Computed values

Formula	Space group	observed	Method	Result
BeMgS2	No. 122	-	Boltzmann equation in r2SCAN	proportion of κL due to wave-like phonon tunnelling at room temperature (Boltzmann equation, r2SCAN) 1.02 %; anisotropy factor κ_lat(max)/κ_lat(min) at room temperature from the BTE with the r2SCAN meta-GGA 1.19; smallest principal value of the lattice thermal conductivity tensor at room temperature from the Boltzmann transport equation with r²SCAN 21.45 W/mK; mean relative phonon linewidth at room temperature (BTE, r2SCAN) 0.60 %; isotropic average of the lattice thermal conductivity tensor at room temperature (Boltzmann transport, r2SCAN meta-GGA) 24.16 W/mK; isotropically averaged lattice contribution to the thermal conductivity for a crystallite size of 20 nm at room temperature (DFT, r2SCAN) 6.3 W/mK
NaCl-type BaPo	-	-	Boltzmann equation in r2SCAN+rVV10	proportion of κL due to wave-like phonon tunnelling at room temperature (Boltzmann equation, r2SCAN) 0.75 %; anisotropy factor κ_lat(max)/κ_lat(min) at room temperature from the BTE with the r2SCAN meta-GGA 1.00; smallest principal value of the lattice thermal conductivity tensor at room temperature from the Boltzmann transport equation with r²SCAN 6.48 W/mK; mean relative phonon linewidth at room temperature (BTE, r2SCAN) 1.01 %; isotropic average of the lattice thermal conductivity tensor at room temperature (Boltzmann transport, r2SCAN meta-GGA) 6.48 W/mK
In2Ca5Sb6	No. 55	thermal conductivity = 1.1 W/(m K) (polycrystal, 320 K, less the electrons' part)	Boltzmann equation in r2SCAN+rVV10	proportion of κL due to wave-like phonon tunnelling at room temperature (Boltzmann equation, r2SCAN) 11.80 %; anisotropy factor κ_lat(max)/κ_lat(min) at room temperature from the BTE with the r2SCAN meta-GGA 1.83; smallest principal value of the lattice thermal conductivity tensor at room temperature from the Boltzmann transport equation with r²SCAN 1.11 W/mK; mean relative phonon linewidth at room temperature (BTE, r2SCAN) 2.05 %; isotropic average of the lattice thermal conductivity tensor at room temperature (Boltzmann transport, r2SCAN meta-GGA) 1.42 W/mK
Pd2BiLiO4	No. 129	-	Boltzmann equation in r2SCAN	proportion of κL due to wave-like phonon tunnelling at room temperature (Boltzmann equation, r2SCAN) 1.35 %; anisotropy factor κ_lat(max)/κ_lat(min) at room temperature from the BTE with the r2SCAN meta-GGA 2.23; smallest principal value of the lattice thermal conductivity tensor at room temperature from the Boltzmann transport equation with r²SCAN 7.16 W/mK; mean relative phonon linewidth at room temperature (BTE, r2SCAN) 0.76 %; isotropic average of the lattice thermal conductivity tensor at room temperature (Boltzmann transport, r2SCAN meta-GGA) 13.06 W/mK
SnBeAg2Se4	No. 121	-	Boltzmann equation in r2SCAN	proportion of κL due to wave-like phonon tunnelling at room temperature (Boltzmann equation, r2SCAN) 12.75 %; anisotropy factor κ_lat(max)/κ_lat(min) at room temperature from the BTE with the r2SCAN meta-GGA 1.42; smallest principal value of the lattice thermal conductivity tensor at room temperature from the Boltzmann transport equation with r²SCAN 0.83 W/mK; mean relative phonon linewidth at room temperature (BTE, r2SCAN) 5.37 %; Tr(κL)/3 (r2SCAN, T = 300 K) 1.07 W/mK
ordered Sc2Te0.5S2.5	No. 12	-	Boltzmann equation in r2SCAN	proportion of κL due to wave-like phonon tunnelling at room temperature (Boltzmann equation, r2SCAN) 4.69 %; mean relative phonon linewidth at room temperature (r2SCAN) 1.8 %
ordered Mg0.5Cd0.5Te	No. 115	-	Boltzmann equation in r2SCAN+rVV10	proportion of κL due to wave-like phonon tunnelling at room temperature (Boltzmann equation, r2SCAN) 0.90 %; anisotropy factor κ_lat(max)/κ_lat(min) at room temperature from the BTE with the r2SCAN meta-GGA 1.14; smallest principal value of the lattice thermal conductivity tensor at room temperature from the Boltzmann transport equation with r²SCAN 4.85 W/mK; mean relative phonon linewidth at room temperature (BTE, r2SCAN) 1.33 %; r²SCAN+rVV10 κl,avg at room temperature 5.3 W/mK
Be2MgSe3	No. 9	-	Boltzmann equation in r2SCAN	proportion of κL due to wave-like phonon tunnelling at room temperature (Boltzmann equation, r2SCAN) 0.97 %; anisotropy factor κ_lat(max)/κ_lat(min) at room temperature from the BTE with the r2SCAN meta-GGA 1.05; smallest principal value of the lattice thermal conductivity tensor at room temperature from the Boltzmann transport equation with r²SCAN 19.01 W/mK; mean relative phonon linewidth at room temperature (BTE, r2SCAN) 0.60 %; isotropic average of the lattice thermal conductivity tensor at room temperature (Boltzmann transport, r2SCAN meta-GGA) 19.45 W/mK; isotropically averaged lattice contribution to the thermal conductivity for a crystallite size of 20 nm at room temperature (DFT, r2SCAN) 4.18 W/mK